optPBE-vdW predicts that Ni₇Mn in Cmmm has a near-Fermi-level density of states (DOS, window half-width ≈ 0.2 eV) of 1.367 states/eV per atom, a spin polarization around the Fermi energy of -43.13 % and a largest atomic spin magnetic moment of 3.095 Bohr magnetons.

r2SCAN meta-GGA predicts that CuRhNb₄ in Cmmm has a near-Fermi-level density of states (DOS, window half-width ≈ 0.2 eV) of 0.969 states/eV per atom.

r2SCAN meta-GGA gives UPSe in P4/nmm (under uniaxial strain of +0.8% in the [001] direction) a near-Fermi-level density of states (DOS, window half-width ≈ 0.2 eV) of 0.852 states/eV per atom, a spin polarization around the Fermi energy of 84.78 %, a largest atomic spin magnetic moment of 2.423 Bohr magnetons, an energy relative to the unstrained structure of 0.256 meV/atom and a tension-positive uniaxial stress of 0.660 GPa. Experimentally, unstrained UPSe (ZrSiS type, P4/nmm) has an ordered moment of 1.4 μB (for U).

r²SCAN+rVV10 predicts that PbHfSn₂O₆ in R3 has a volume of 17 Å³/atom.

v2-sregTM predicts that ZrMoS2Te2 in P3m1 has a near-Fermi-level density of states (DOS, window half-width ≈ 0.2 eV) of 0.374 states/eV per atom.

r²SCAN+D3(BJ) predicts that C₁₆H₈F₆O₆S₂ in P1̄ (under 1.5 GPa pressure) (remark: doubtful) has a directionally averaged hole effective mass (harmonic mean) of 2.104 m0.

DSH gives Cs3NaAu2Sb2 in Pm a calculated band gap of 1.6 eV.

DFT (PBEsol) gives InCaCl₃ in R3m an electron effective mass m* of 0.62 m0.

MACE-MPA-0 (machine-learned potential) predicts that Pd₂RhY₂LaGe₃ in Amm2 has a lowest zone-center optical phonon frequency (negative if imaginary) of 80.18 1/cm.

DFT (PBEsol) predicts that Al3InN4 in Pm-3m has a volume of 10 Å³/atom.

HSE06+D3(BJ) predicts that C₂₀H₁₄F₄O₄ in P1̄ has a volume of 10 Å³/atom. When it is measured, the volume is 10.13 Å³/atom (203 K, diffraction).

rev-vdW-DF2 gives AuH₄WNTe₄ in I4̄ a directionally averaged hole effective mass (harmonic mean) of 0.817 m0.